DFT results

Measurements on LiTaO3 (R3c) find an electronic permittivity of 4.53 (single crystal, along c, 300 K, infrared reflectivity fit). ferroelectric LiTaO3 (space group R3c) was studied in PBEsol, where its lowest optical-branch frequency at the BZ center (negative for an imaginary mode) equals 141.0 1/cm and its mean high-frequency relative permittivity equals 5.189. Within Stillinger-Weber (force field), Zn<sub>3</sub>SeTe<sub>2</sub> (space group #156) ((0001) in-plane biaxial strain of -2%) is found to have a cell volume per atom of 25.9 Å3/atom. Within LDA, a sheet of VS2 (on the lattice of NbS2) is found to have a net magnetization of 0.25 μB/atom. Within PBE+D3(BJ), SnPt<sub>2</sub>S<sub>6</sub> (space group #164) ((0001) in-plane biaxial strain of +1%) is found to have a strain-induced change in total energy of 2.316 meV atom⁻¹ and an average in-plane stress (σ<sub>xx</sub> + σ<sub>yy</sub>)/2 (tensile > 0) of 1.957 GPa. Within PBE0@PBE, a sheet of BiGaSeTe2 is found to have an EA of 3.90 eV. Ti<sub>4</sub>AlN<sub>5</sub> (space group #166) was studied in MACE-MPA-0 (machine-learned potential), where its bulk modulus B equals 238 GPa. In the lab, unstrained Fe5Co4Ni (alloy, Im-3m) shows a saturation moment per atom of 2.126 μB (300 K, VSM saturation at room temperature). Within PBEsol, Fe5Co4Ni (space group Cmmm) (+2.4% biaxial strain in the (001) plane) is found to have a net magnetization of 2.12 μB/atom. Within SCAN, ordered Sn<sub>0.5</sub>Ge<sub>0.25</sub>Si<sub>0.25</sub>O<sub>2</sub> (space group #35) is found to have a directionally averaged hole effective mass (harmonic mean) of 1.541 m_0. Sr2FeOsO6 (space group P4/mmm) was studied in PET-OMat-S (machine-learned potential), where its G<sub>H</sub> equals 72.55 GPa, its Hill-averaged Young's modulus equals 187.7 GPa, its elastic modulus C<sub>11</sub> equals 246.2 GPa, its elastic modulus C<sub>12</sub> equals 100.2 GPa, its elastic modulus C<sub>13</sub> equals 104.4 GPa and its elastic modulus C<sub>33</sub> equals 253.9 GPa. zinc pyroarsenate (Zn<sub>2</sub>As<sub>2</sub>O<sub>7</sub>) (space group #12) (at the lattice parameters of Cd<sub>2</sub>As<sub>2</sub>O<sub>7</sub>) was studied in PBE+U, where its computed minimum direct band gap equals 1.341 eV. Sr2TiSnO6 (space group I4/m) (on the lattice of Sr2ZrSnO6) was studied in PBEsol0, where its computed minimum direct band gap equals 4.541 eV. Within PBE, Hf<sub>3</sub>SiO<sub>8</sub> (space group #12) is found to have a unit-cell parameter a of 9.285 Å, a unit cell dimension b of 6.228 Å, a c-axis lattice parameter of 4.744 Å, a density of 8.371 g/cc, a nearest-neighbor distance averaged over all atoms of 1.926 Å and a lattice angle β of the conventional cell of 90.27 degrees. Within PBEsol, ordered InP<sub>0.5</sub>As<sub>0.5</sub> (space group #160) ((0001) in-plane biaxial strain of -1.5%) is found to have a cell volume per atom of 26.2 Å3/atom. Si<sub>5</sub>C<sub>3</sub>Ge<sub>2</sub> (space group #119) (uniaxial ε_[001] = +3.6%, ε<sub>⊥</sub> = 0) was studied in PBE (remark: doubtful), where its strain-induced change in total energy equals 12.94 meV atom⁻¹. Experiment gives HfGeO4 (I41/a) a volume of 10.34 Å³/atom (diffraction). Within LAK, hafnium germanate (HfGeO<sub>4</sub>) (space group #166) is found to have a cell volume per atom of 10.0 Å3/atom. Within PBEsol, CdZn3S3Se (space group R3m) is found to have a unit-cell parameter a of 7.854 Å, a c-axis lattice parameter of 9.573 Å, a density of 4.712 g/cc, a nearest-neighbor distance averaged over all atoms of 2.371 Å, a minimum distance from S to its nearest neighbors of 2.340 Å and a maximum distance from S to its first-shell neighbors of 2.502 Å. Within r2SCAN+D3(BJ), GaAl<sub>2</sub>P<sub>3</sub> (space group #156) is found to have a computed band gap E<sub>g</sub> of 1.84 eV. Within r²SCAN, Mo<sub>3</sub>Fe<sub>3</sub>SnGe (space group #6) is found to have a net magnetization of 0.91 μB/atom. NbMo<sub>3</sub> (space group #10) was studied in LDA, where its density of states within about 0.2 eV of the Fermi energy equals 0.501 states/eV per atom and its mean Fermi speed equals 6.970 10⁵ m/s. Within PBEsol, RuPdPt<sub>2</sub>Ge<sub>4</sub> (space group #6) is found to have an average distance from the Pt site to its 6 nearest neighbors of 2.554 Å. Within PET-MAD-S 1.6 (machine-learned potential), HfZrTa2O8 (space group Pm) (-4.5% uniaxial strain along [100], other dimensions held) is found to have a strain-induced change in total energy of 27.52 meV atom⁻¹ and a uniaxial stress (tension positive) of -18.23 GPa. Within PBE, Li<sub>8</sub>TaO<sub>6</sub> (space group #148) is found to have an E<sub>form</sub> of -2.03 eV per atom. Co<sub>3</sub>PdPt<sub>3</sub> (space group #146) was studied in PET-OMat-S (machine-learned potential), where its bulk modulus B equals 171 GPa. Within PBEsol, ZrNbNi<sub>2</sub>Si<sub>4</sub> (space group #47) is found to have a density of states within about 0.2 eV of the Fermi energy of 0.882 states/eV per atom. Within PBEsol, KSrCO<sub>3</sub>F (space group #187) (uniaxially strained by -0.75% along [0001]) is found to have a conduction-band effective mass of 0.60 m_0. Experimentally, Se (P3221) has a band gap of 1.79 eV. trigonal Se (space group P3221) was studied in PBEsol+D3(BJ), where its computed band gap E<sub>g</sub> equals 0.34 eV. B2 IrAl (space group Pm-3m) (at 1.5 GPa) was studied in revTPSS, where its mean Fermi speed equals 4.841 10⁵ m/s. Within rev-vdW-DF2, GaN (space group P63/mmc) is found to have an elastic modulus C<sub>11</sub> of 335.6 GPa, an elastic modulus C<sub>12</sub> of 213.6 GPa, an elastic modulus C<sub>13</sub> of 0.53 GPa, an elastic modulus C<sub>33</sub> of 18.47 GPa and an elastic modulus C<sub>44</sub> of -2.41 GPa. ordered K<sub>0.75</sub>Na<sub>0.25</sub>CuMoN<sub>2</sub> (space group #119) (at 4.5 gigapascals) was studied in RPBE, where its density of states within about 0.4 eV of the Fermi energy equals 0.546 states/eV per atom. TiSi<sub>2</sub>O<sub>6</sub> (space group #5) was studied in PBEsol, where its density equals 2.502 g/cc, its nearest-neighbor distance averaged over all atoms equals 1.647 Å, its unit-cell parameter a equals 9.405 Å, its unit cell dimension b equals 4.964 Å, its c-axis lattice parameter equals 5.688 Å and its lattice angle β of the conventional cell equals 91.39 degrees. Experiment gives MgZn2O3 (alloy, P63mc) a band gap of 3.99 eV (film, optical transmission). MgZn<sub>2</sub>O<sub>3</sub> (space group #186) was studied in PBEsol, where its computed minimum direct band gap equals 1.292 eV. Within PBEsol, rock-salt lanthanum mononitride (space group #225) (+4.5% [110]/[001] shear strain) is found to have a strain-induced change in total energy of 8.007 meV atom⁻¹ and a shear stress σ<sub>s</sub> of 3.157 GPa.